DFT results

PBEsol gives KLaZrTiO6 [I-4, no. 82] ((001) biaxial strain, ε = +3%) a calculated band gap of 2.42 eV. r2SCAN gives Na9Ga4 [Cmcm, no. 63] (external pressure of 1 GPa) a longest distance from Na to its first shell of neighbours of 3.852 Å and a change in volume of -5.191 %. GW (G0W0 from LDA) predicts that ordered In0.5Al0.5Sb [P-4m2, no. 115] (external pressure of 8 GPa) has a calculated smallest direct gap of 1.497 eV. GFN1-xTB (tight binding) gives Ga2AlBP4 [Pm, no. 6] ((001) biaxial strain, ε = -1.5%) an energy relative to the unstrained cell of 4.630 meV/atom and a mean in-plane stress, positive in tension of -2.579 GPa. PBE gives Bi2ScFeO6 [R3] (remark: doubtful) a hole mass (harmonic mean over directions) of 3.077 m_e. PBEsol predicts that ScAlN2 [P3m1] (on the lattice of InAlN2) has an elastic constant C33 of 227.8 GPa, an elastic constant C44 of 54.01 GPa, a Poisson's ratio (Hill average) of 0.290, a longitudinal speed of sound in a polycrystal of 8.418 km/s, a transverse speed of sound in a polycrystal of 4.579 km/s and an elastic Debye temperature of 648.2 K. PBE+D3 gives rutile zinc fluoride [P42/mnm, no. 136] a mean electron mass of 0.43 electron masses. PBE predicts that a nanosheet of Hf2ZrS3Se3 (uniaxial ε = +1% along the shortest lattice translation) has a calculated band gap of 0.65 eV. PBE+D3(BJ) gives ordered Ga0.25Al0.75As0.25Sb0.75 [Cm, no. 8] ((100) biaxial strain, ε = -1%) a mean electron mass of 0.07 electron masses. Experiment gives MgSiO3 (R-3) a highest zone-centre phonon of 802 cm⁻¹ (powder, 293 K, Raman spectroscopy). rigid-ion Morse (force field) gives LiNbO3-type magnesium metasilicate (remark: without LO-TO splitting) a top optical phonon of 950 cm⁻¹. LDA gives rock-salt ZrC [Fm-3m] a density of states within about 0.2 eV of the Fermi level of 0.154 states/eV per atom and a mean Fermi velocity of 5.573 10⁵ m/s. r2SCAN gives In4GaAlN6 [P3m1, no. 156] (remark: without LO-TO splitting) a top optical phonon of 768 cm⁻¹. PBE gives BAl3N4 [P3m1, no. 156] a density of 3.217 g/cm³, a mean distance to the nearest neighbour of 1.770 Å, a lattice constant a of 3.011 Å, a lattice constant c of 9.714 Å and a mean distance from the B site to its 4 nearest neighbours of 1.742 Å. PBE+D3(BJ) gives ordered ZrSe1.5S0.5 [Cm, no. 8] (lattice fixed to that of Sn2Se3S) a hole mass (harmonic mean over directions) of 0.436 m_e. PBE predicts that ordered Sn0.375Si0.625 [Pm, no. 6] has a density of 4.032 g/cm³, a mean distance to the nearest neighbour of 2.488 Å, a lattice constant a of 7.298 Å, a lattice constant b of 4.084 Å, a lattice constant c of 13.72 Å and a β of the conventional cell of 90.06 °. PBE predicts that Na2CaZrO4 [P-1] (remark: doubtful: it includes the strain energy of another functional's geometry) has an energy of formation of -2.75 eV per atom. Experiment gives CsPbF3 (Pm-3m) a volume of 22.12 Å³/atom (diffraction). PBEsol predicts that cubic cesium lead fluoride has a volume of 22.2 Å³ per atom. rSCAN gives Ti4Ru2CN [P-3m1, no. 164] a density of states within about 0.2 eV of the Fermi level of 0.472 states/eV per atom. r2SCAN+D3(BJ) predicts that NbSn2S5Se [P3m1, no. 156] has a density of states within about 0.2 eV of the Fermi level of 0.277 states/eV per atom. PBE gives CoNi3B2 [C2, no. 5] a volume of 8.7 Å³ per atom. PBEsol predicts that ordered Sn0.5Si0.5O2 [C2, no. 5] has a volume of 18.1 Å³ per atom. PBEsol gives Li3Ge2 [P4/mbm, no. 127] a volume of 16.5 Å³ per atom. PBE gives La4Y2O9 [C2/m, no. 12] ((001) biaxial strain, ε = -0.8%) a calculated smallest direct gap of 3.978 eV. PBE predicts that Nb4CN3 [Pm, no. 6] has an energy of formation of -0.78 eV per atom.